First-principles data

HSE06 gives NaNbOCl4 (space group C2) a theoretical bandgap energy of 3.54 eV.

HSE06 predicts that MnBO3 (space group R-3) has a theoretical bandgap energy of 1.74 eV.

HSE06 predicts that Ag2CuMnO4 (space group P2/m) has a theoretical bandgap energy of 1.71 eV.

r²SCAN gives BiPt3O8 (space group P63mc) a theoretical bandgap energy of 0.00 eV.

r²SCAN predicts that Li2O2 (lithium peroxide) (space group P42/mnm) has a theoretical bandgap energy of 3.85 eV. Experimentally, Li2O2 (P63/mmc) has an optical gap of 3.0 eV (powder, 295 K, UV/Vis diffuse reflectance).

HSE06 gives C12H17NO3 (space group P-1) a theoretical bandgap energy of 4.87 eV.

HSE06 gives SrNiHfS3 (space group P21/m) a theoretical bandgap energy of 0.00 eV.

HSE06 predicts that BaSr3Zr4O12 (space group Pm) has a theoretical bandgap energy of 5.13 eV.

HSE06 predicts that apatite-type strontium fluorovanadate has a theoretical bandgap energy of 5.66 eV.

HSE06 predicts that Rb3TlF7 (space group Cm) has a theoretical bandgap energy of 0.00 eV.

r²SCAN gives Ca8Ag2Ga (space group C2/m) a theoretical bandgap energy of 0.00 eV.

HSE06 gives Nb5V3S20 (space group Cm) a theoretical bandgap energy of 0.44 eV.

r²SCAN gives ZrTi6Sn6 (space group P6/mmm) a theoretical bandgap energy of 0.00 eV.

HSE06 gives C16H14I2N2 (space group P21/c) a theoretical bandgap energy of 3.89 eV.

r²SCAN predicts that PtSn4 (space group P4/nbm) has a theoretical bandgap energy of 0.00 eV. In experiments on PtSn4 (orthorhombic PtSn4 type, Ccce), the band gap is 0 eV (metallic, no gap).

HSE06 predicts that Lu3Mg2CrS8 (space group R-3m) has a theoretical bandgap energy of 2.43 eV.

r²SCAN predicts that RhZnGe (space group P4/nmm) has a theoretical bandgap energy of 0.00 eV.

HSE06 predicts that Sr2La2Cr3MoO12 (space group C2/m) has a theoretical bandgap energy of 1.43 eV.

HSE06 gives (H3O)(H2)Cl·2H2O (space group Cc) a theoretical bandgap energy of 7.63 eV.

r²SCAN+rVV10 predicts that RbTmGeTe3 (space group P21/m) (remark: 4f levels left out) has a theoretical bandgap energy of 0.90 eV.

HSE06 predicts that Na3MgIr2O6 (space group C2/m) has a theoretical bandgap energy of 1.58 eV.

r²SCAN+rVV10 predicts that TlYSeS (space group P63mc) has a theoretical bandgap energy of 1.57 eV.

GW (G0W0@r²SCAN) predicts that BaTiTeO6 (space group P312) has a theoretical bandgap energy of 4.93 eV.

HSE06 predicts that CaVO2 (space group R-3m) has a theoretical bandgap energy of 3.30 eV.